First-principles data

lanarkite (Pb2SO5) | r2SCAN+rVV10 | hole conductivity effective mass (directional harmonic mean) 1.777 m₀
Li2CrF6 [P42/mnm] | DFT-PBEsol | magnetic moment per atom 0.2 Bohr magnetons per atom
PdNi3Si8 [Cmmm] | MACE-MPA-0 (machine-learned potential) | lowest zone-centre optic mode frequency (negative when imaginary) 32.16 cm^-1
Co2PtNi [Cmmm] | DFT-PBEsol | mass density 13.11 g/cc | mean NN distance 2.526 Å | lattice constant a 5.051 Å | cell length b 7.230 Å | c-axis length 2.578 Å | ⟨d⟩ from the Pt site to its 12 NNs 2.553 Å
Sn4CGe3 [Amm2] | DFT-PBEsol | mass density 5.853 g/cc | mean NN distance 2.427 Å | lattice constant a 4.117 Å | cell length b 8.291 Å | c-axis length 11.71 Å | average Sn-site bond length (first coordination sphere) 2.443 Å
Fe2Co3PtNi6 [Pm] | DFT-PBEsol | formation energy from the elements 0.0 eV per atom
IrO2 [P42/mnm], -4.5% biaxial strain in the (001) plane | DFT-PBE | volume per atom 10 Å³/atom [experimental value: unstrained IrO2 (P42/mnm): volume 10.68 Å³/atom (diffraction)]
Li2Fe2PAs [P4mm], spins antiparallel between neighbouring (001) planes | DFT-PBEsol (remark: doubtful: it includes the strain energy of another functional's geometry) | E − E_FM (reference started ferromagnetic) -1.06 meV per Fe atom